FePt [R-3m] / r2SCAN / density of states within about 0.2 eV of the Fermi level: 0.797 states/eV per atom / mean Fermi velocity: 4.535 10⁵ m/s / spin polarisation near the Fermi level: -59.83 % / largest spin moment on one atom: 3.140 μB / energy relative to the P4/mmm structure: 148.3 meV/atom [lab value: FePt (P4/mmm): ordered moment = 2.8 μB (for Fe)]
TiC [P-6m2], in the WC lattice / TASK / density of states within about 0.2 eV of the Fermi level: 0.162 states/eV per atom / mean Fermi velocity: 3.095 10⁵ m/s
CoCu [P3m1] / PBEsol / density of states within about 0.2 eV of the Fermi level: 0.632 states/eV per atom / mean Fermi velocity: 4.131 10⁵ m/s / spin polarisation near the Fermi level: -47.61 % / largest spin moment on one atom: 1.561 μB / magnetocrystalline anisotropy (positive for an easy axis): 0.073 meV/atom / magnetocrystalline anisotropy per volume (positive for an easy axis): 1.081 MJ/m³
RhAg2Cu2Al5 [Cm] / PBEsol / density of states within about 0.2 eV of the Fermi level: 0.277 states/eV per atom
Ca3Ag4In2 [C2/m] / OFR2 / density of states within about 0.2 eV of the Fermi level: 0.548 states/eV per atom
Y2C electride [R-3m], sheared by +2.25% between the [11-20] and [0001] axes / LDA / density of states within about 0.2 eV of the Fermi level: 0.962 states/eV per atom / mean Fermi velocity: 2.189 10⁵ m/s
Ta2MoOs [Fm-3m] / AM05 / density of states within about 0.2 eV of the Fermi level: 0.266 states/eV per atom / mean Fermi velocity: 5.001 10⁵ m/s
Ti4RuAu [P4/mmm] / SCAN / density of states within about 0.2 eV of the Fermi level: 0.576 states/eV per atom
Ca2LiAuIn4 [Amm2], in the Sr2LiAuIn4 lattice / HSE06 / density of states within about 0.2 eV of the Fermi level: 0.298 states/eV per atom
FePt3 [I4/mmm], +1.5% (001) biaxial strain, out-of-plane dimension fixed / LDA / density of states within about 0.2 eV of the Fermi level: 1.164 states/eV per atom / mean Fermi velocity: 2.718 10⁵ m/s / spin polarisation near the Fermi level: -6.76 % / largest spin moment on one atom: 3.055 μB / magnetocrystalline anisotropy (positive for an easy axis): -0.288 meV/atom / magnetocrystalline anisotropy per volume (positive for an easy axis): -3.200 MJ/m³ [lab value: FePt3 (chemically disordered, Fm-3m): magnetic anisotropy constant = 0.006 MJ/m³ (film, uniaxial Ku, disordered by ion irradiation); unstrained FePt3 (Cu3Au type, Pm-3m): ordered moment = 3.3 μB (for Fe, atomically ordered, neutron diffraction)]
C15b MgYNi4 / MS2 / density of states within about 0.2 eV of the Fermi level: 0.624 states/eV per atom
TlPtBiO6 [P312] / vdW-DF2 / density of states within about 0.2 eV of the Fermi level: 0.192 states/eV per atom
MnTe [P63/mmc], +2% biaxial strain in the (0001) plane, other dimensions held / LDA / density of states within about 0.2 eV of the Fermi level: 0.483 states/eV per atom / mean Fermi velocity: 2.815 10⁵ m/s / largest spin moment on one atom: 3.625 μB / energy relative to the unstrained cell: 6.324 meV/atom / mean in-plane stress, positive in tension: 2.346 GPa [lab value: unstrained MnTe (NiAs type, P63/mmc): ordered moment = 5 μB (for Mn)]
Hf2Al2C3 [C2/m], in the Hf2V2C3 lattice / AM05 / density of states within about 0.2 eV of the Fermi level: 0.273 states/eV per atom
Ni2Mn [P-3m1] / LDA (remark: not the ground state) / density of states within about 0.2 eV of the Fermi level: 1.570 states/eV per atom / mean Fermi velocity: 2.394 10⁵ m/s / spin polarisation near the Fermi level: 37.85 % / elastic constant C11: 398.3 GPa / elastic constant C12: 195.0 GPa / elastic constant C13: 90.32 GPa
CoCu3Pt4 [P4/mmm], in the CoCu3Al4 lattice / PBEsol / density of states within about 0.2 eV of the Fermi level: 0.888 states/eV per atom / spin polarisation near the Fermi level: -36.83 % / largest spin moment on one atom: 1.962 μB